Simulation summary

We ran GGA-PBE on B substituting for C in Zr2CSn MAX phase (P63/mmc) (1 in 8) (remark: doubtful) and found that its substitution energy E_sub is 0.71 eV. When Zr₂CN (Pm) is calculated with r²SCAN, the a-axis length is 5.514 angstrom, the lattice parameter b is 3.246 angstrom, the unit-cell parameter c is 11.24 angstrom and the cell angle beta (conventional cell) is 90.05 °. We ran GGA-PBEsol on BaSrBi (Imm2) and found that its minimum optical phonon frequency ω_min at the Γ point (imaginary modes negative) is 39.63 cm⁻¹. When a neutral Li interstitial in NaMnP (P4/nmm) (24-atom cell, from the pure elements) is calculated with PET-OMat-S (machine-learned potential), the formation energy is 1.03 eV. When Ge₂BiSb₃Te₈ (Pm) is calculated with HSE06@PBE (remark: doubtful: the step to a band edge, which was taken from another method's bands, may not hold here), the computed direct gap Eg,dir is 0.493 eV. When the (112̄0) face of NiCuSb₂ (nickel copper antimonide) (P3̄m1) (4.0 Å film) is calculated with r²SCAN, the γ_surf is 0.74 J m⁻². When the (110) face of SnSi₂ (tin silicide) (Imma) (9.7 Å film, hydrogen-capped) is calculated with GGA-PBE, the distance between the slab's top and bottom atomic planes, not counting H is 9.047 angstrom and the shortest distance between non-H atoms is 2.359 angstrom. We ran HSE06@PBE on Pb₆S₅Se(010) surface (C2/m) (12.6 Å film) and found that its computed direct gap Eg,dir is 1.446 eV. We ran SevenNet-l3i5 (machine-learned potential) on monoclinic Cr₅Te₈ and found that its volume per atom is 25.4 Å³/atom. When zircon (ZrSiO₄) is calculated with MACE-MPA-0 (machine-learned potential), the volume per atom is 11.4 Å³/atom. Measurements on it find a volume of 10.95 Å³/atom (diffraction). When the (100) surface of Ga2Al3Sb5 (Imm2) (8.7 Å film) is calculated with GGA-PBEsol, the E_vac − E_CBM is 4.14 eV. We ran rSCAN on the (111) surface of Cs2TeCl6 (Fm-3m) (17.4 Å film) and found that its E_vac − E_CBM is 3.47 eV. We ran GGA-PBEsol on a neutral O vacancy (site 6 of 6) in MgZnO2 (P3m1) (36-atom cell) and found that its mean outward relaxation of the nearest neighbours around the defect is -0.132 angstrom and its largest displacement of a host atom is 0.176 angstrom. When an ultrathin sheet of MoSeTe (R3m) (3 layers) is calculated with HSE06@PBE, the computed direct gap Eg,dir is 1.055 eV. When the (001) face of Pd-Ni-Al compound PdNi₅Al₆ (C2/m) (12.3 Å film) is calculated with BLYP, the density of states within about 0.2 eV of the Fermi energy is 0.454 states/eV per atom. We ran DFT-LDA on the (112̄0) face of Pb₃Si₅ (lead silicide) (R3m) (4.3 Å film) and found that its IP is 4.60 eV.